First-principles data

compound  symmetry  method  remark  result  observed
perovskite MgGeO3  Pnma  DFT-r2SCAN  -  computed minimum direct energy gap 3.94 eV  MgGeO3 (Pbca): optical gap 5.68 eV (polycrystal, 295 K, diffuse reflectance)
germanium disulphide (GeS₂)  P4₂/nmc, no. 137  r2SCAN+rVV10  -  computed minimum direct energy gap 1.73 eV  -
AlLaO₅Tc  C2/c, no. 15  DFT-HSE06  -  computed minimum direct energy gap 3.32 eV  -
Cu₃GeO₅  Pmma, no. 51  DFT-r2SCAN  -  computed minimum direct energy gap 0.89 eV  -
NdYSc2O6  P42mc  DFT-r2SCAN  4f levels left out  computed minimum direct energy gap 4.59 eV  -
YSbSe4  Pnma  HSE06+D3  -  computed minimum direct energy gap 1.93 eV; crystallographic density D_x 5.87 g/cc  -
AlO₆TaTi  Pnc2, no. 30  DFT-HSE06  -  computed minimum direct energy gap 4.09 eV; computed SOC-corrected band gap 3.96 eV  -
CuFFeH₂O₃  P2₁/m, no. 11  r2SCAN+U+rVV10  -  computed minimum direct energy gap 1.35 eV  -
nickel(II) perrhenate (NiRe₂O₈)  P-3m1, no. 164  r2SCAN+U  -  computed minimum direct energy gap 4.27 eV  -
MgMo2N4  R-3m  DFT-HSE06  -  computed minimum direct energy gap 2.16 eV  -
CuLa₄Mn₃O₄P₃Te  Pmm2, no. 25  DFT-HSE06  -  computed minimum direct energy gap 1.21 eV  -
O₆RuTi₂  P2₁/c, no. 14  r2SCAN+U  -  computed minimum direct energy gap 0.45 eV  -
MoSe₄Ta  Pmmn, no. 59  r2SCAN+rVV10  -  computed minimum direct energy gap 0.27 eV  -
silver gallium disulfide (AgGaS₂)  P2/m, no. 10  DFT-HSE06  -  computed minimum direct energy gap 1.90 eV  AgGaS2 (I-42d): band gap 2.7 eV
PbGe2O6  P-31m  DFT-HSE06  -  computed minimum direct energy gap 1.74 eV  -
HfGe2N4  P-3m1  DFT-r2SCAN  -  computed minimum direct energy gap 1.72 eV  -